Simulation summary

PBEsol gives Ga4Al3InAs6Sb2 (Cm) (+2.4% uniaxial strain along [100]) (remark: doubtful: the gap is so narrow that the bands may be inverted) a hole effective mass (harmonic mean over directions) of 0.307 m0.
HSE06 predicts that As4GeS8 (F-43m, No. 216) has a cell length a of 10.54 Å, a theoretical density of 3.562 g/cm³, a mean nearest-neighbor separation of 2.333 Å, a distance from arsenic to the closest atom in its first coordination shell of 2.405 Å and a longest As bond length in the first coordination shell of 2.792 Å.
r²SCAN+D3(BJ) predicts that TiZrHfSe6 (Cm, No. 8) has an atomic volume of 24.2 Å^3/atom.
PBEsol gives GaAlCo2Fe2Ti2 (P-4m2, No. 115) an E_form of -0.58 eV per atom.
PET-OMat-S (machine-learned potential) gives V4Mo3Ru (P4/mmm) an arithmetic mean of the Voigt and Reuss shear moduli of 74.27 GPa, a Young's modulus (Voigt–Reuss–Hill average) of 200.6 GPa, an elastic stiffness constant C11 of 374.1 GPa, an elastic stiffness constant C12 of 154.6 GPa, an elastic stiffness constant C13 of 144.4 GPa and an elastic stiffness constant C33 of 381.6 GPa.
PET-OMat-S+D3(BJ) (machine-learned potential) predicts that FeSCl7 (P1) has an arithmetic mean of the Voigt and Reuss shear moduli of 6.03 GPa, a Young's modulus (Voigt–Reuss–Hill average) of 15.26 GPa and an isotropic Poisson ratio (VRH) of 0.265.
PBEsol predicts that CrWMo2C2N2 (P-3m1) has an electronic density of states near the Fermi level (within about 0.4 eV) of 0.360 states/eV per atom.
PET-OMat-S (machine-learned potential) gives USi2 (Cmmm) an E_form of -0.26 eV per atom. As measured, USi2 (I41/amd) has a formation enthalpy of -131 kJ/mol (direct-reaction calorimetry).
MACE-MPA-0 (machine-learned potential) predicts that TiCaAs2O8 (C2/m, No. 12) has an arithmetic mean of the Voigt and Reuss shear moduli of 42.39 GPa, a Young's modulus (Voigt–Reuss–Hill average) of 103.9 GPa, an isotropic Poisson ratio (VRH) of 0.226, an isotropic aggregate VP of 5.718 km s⁻¹, a polycrystalline transverse sound velocity of 3.404 km s⁻¹ and a θD from the mean sound velocity of 467.4 K.
LDA gives C10H6O6 (C2/c, No. 15) a theoretical band gap of 2.50 eV.
HSE03 predicts that beta-WB ((001) in-plane biaxial strain of +2.4%) has an electronic density of states near the Fermi level (within about 0.2 eV) of 0.376 states/eV per atom, an average band velocity magnitude at EF of 7.250 10⁵ m/s, a strain-induced change in total energy of 23.83 meV atom⁻¹ and a ⟨σ∥⟩ (tension positive) of 14.60 GPa.
MACE-MPA-0 (machine-learned potential) predicts that LuTlTe2 (P6_3/mmc, No. 194) has an atomic volume of 34.6 Å^3/atom.
rev-vdW-DF2 predicts that HfPtO4 (Cmmm) (started as Cmmm) (remark: without LO-TO splitting) has a highest Γ-point phonon frequency of 780 1/cm.
HSE06 gives VNbO5 (P4/nmm, No. 129) (uniaxial [001] strain of +2%, laterally clamped) a theoretical min. direct gap of 3.059 eV.
HSE06@PBE predicts that SiP2O7 (P6_3/m, No. 176) ((0001) in-plane biaxial strain of +2%) has a theoretical band gap of 7.95 eV.
HSE06+D3(BJ) predicts that Pt3TaSe8 (C2/m, No. 12) (-1.6% [001] uniaxial strain) has a theoretical band gap of 0.00 eV.
PBEsol predicts that Pd4Ni2Co6Fe3 (Cm, No. 8) (ordered, space group Cm, 33% unlike pairs) has an atomic volume of 11.9 Å^3/atom.
HSE06 predicts that SnGeSi4N8 (I-4) has an atomic volume of 10.6 Å^3/atom.
rev-vdW-DF2 gives SnTiS2Se2 (Cm, No. 8) (-2.4% [010] uniaxial strain) an electronic density of states near the Fermi level (within about 0.2 eV) of 0.194 states/eV per atom.
r²SCAN gives RhW (Pmma, No. 51) a θD from the mean sound velocity of 426.9 K.
AM05 gives NiAs-type SnAu ((0001) in-plane biaxial strain of -1%) an electronic density of states near the Fermi level (within about 0.2 eV) of 0.331 states/eV per atom, an average band velocity magnitude at EF of 11.70 10⁵ m/s, a strain-induced change in total energy of 2.440 meV atom⁻¹ and a ⟨σ∥⟩ (tension positive) of -1.574 GPa.
PBEsol predicts that Rb2SeBr6 (Fm-3m, No. 225) (in the Rb2SeCl6 lattice) (remark: doubtful) has a hole effective mass (harmonic mean over directions) of 0.779 m0.
PBEsol gives Zn2La (Imma, No. 74) ((010) in-plane biaxial strain of -1.5%) a cell length a of 4.536 Å, a lattice constant b of 7.614 Å, a lattice constant c of 7.174 Å, a theoretical density of 7.230 g/cm³, a mean nearest-neighbor separation of 2.740 Å and a distance from zinc to the closest atom in its first coordination shell of 2.565 Å. Experimentally, Zn2La (Imma) has a = 4.677, b = 7.615, c = 7.749 Å (diffraction, on the paper's own axes).
PET-OMAD-S (machine-learned potential) predicts that Ti4O5 (I4/m) (+1% uniaxial strain along [001]) has an atomic volume of 9.9 Å^3/atom.